Calculated properties

1. CuAl2PN4 [I-4]: r2SCANh theoretical least direct gap 3.88 eV, density 4.30 g/cm³, energy above competing phases 14 meV/atom
2. SrLaTiMoO6 [Pc]: hybrid DFT (HSE06) theoretical least direct gap 2.07 eV, density 6.22 g/cm³
3. CNI [R3m]: hybrid DFT (HSE06) theoretical least direct gap 5.70 eV
4. Ca2MgP2 [Pmc21]: hybrid DFT (HSE06) theoretical least direct gap 2.00 eV, density 2.31 g/cm³, energy above competing phases 97 meV/atom
5. Li3Ac3P4 [R-3m]: hybrid DFT (HSE06) theoretical least direct gap 0.99 eV
6. BiSeI [Pnma]: hybrid DFT (HSE06) theoretical least direct gap 2.21 eV; vs experiment: BiSeI (Pnma): smallest direct gap = 1.39 eV (film, room-temperature photoluminescence peak)
7. SrSn3O4 [P-62c]: hybrid DFT (HSE06) theoretical least direct gap 2.35 eV
8. NaAu2P3 [C2/c]: hybrid DFT (HSE06) theoretical least direct gap 1.28 eV
9. NaTlS2 [I4/mcm]: hybrid DFT (HSE06) theoretical least direct gap 2.16 eV
10. Sr2FeRuO6 [I4/m]: DFT (r2SCAN) theoretical least direct gap 1.06 eV
11. Hg3Te2Br2 [I2_13]: HSE06+D3 theoretical least direct gap 2.65 eV, density 7.89 g/cm³, energy above competing phases -51 meV/atom; vs experiment: band gap = 2.7 eV (cubic), density = 7.59 g/cm³ (cubic, calculated from X-ray cell)
12. LiSmSe2 [R-3m]: DFT-PBEsol (remark: 4f levels left out) theoretical least direct gap 2.27 eV
13. ordered Cs0.8Na0.2Au [Amm2]: hybrid DFT (HSE06) theoretical least direct gap 0.53 eV
14. KMg4P3 [R-3m]: HSEsol theoretical least direct gap 2.14 eV, density 2.09 g/cm³, energy above competing phases 26 meV/atom
15. Ba4ZnFe4O11 [I-4]: r2SCAN+U theoretical least direct gap 2.97 eV
16. zinc-blende CaSe: DFT (r2SCAN) theoretical least direct gap 3.79 eV; vs experiment: CaSe (NaCl type, Fm-3m): smallest direct gap = 4.9 eV (single crystal, 2 K, direct gap at X point)
17. Au2S [Pn-3m]: HSE06+D3 theoretical least direct gap 2.76 eV, density 9.86 g/cm³; vs experiment: density = 11 g/cm³ (cubic, 298 K)
18. InCr3Se2S4 [Imm2]: DFT (r2SCAN) theoretical least direct gap 0.50 eV
19. Y2MgGeO6 [P2_1/c]: DFT-PBE theoretical least direct gap 4.52 eV
20. CaY2Se4 [Fd-3m]: hybrid DFT (HSE06) theoretical least direct gap 3.05 eV
21. KScO2 [I-42d]: hybrid DFT (HSE06) theoretical least direct gap 5.28 eV
22. Li4Mn2AgAs3 [Pmm2]: DFT (r2SCAN) theoretical least direct gap 0.83 eV
23. Na2PdBr5 [P1]: hybrid DFT (HSE06) theoretical least direct gap 0.87 eV
24. double perovskite Cs2AgAsCl6: hybrid DFT (HSE06) theoretical least direct gap 3.23 eV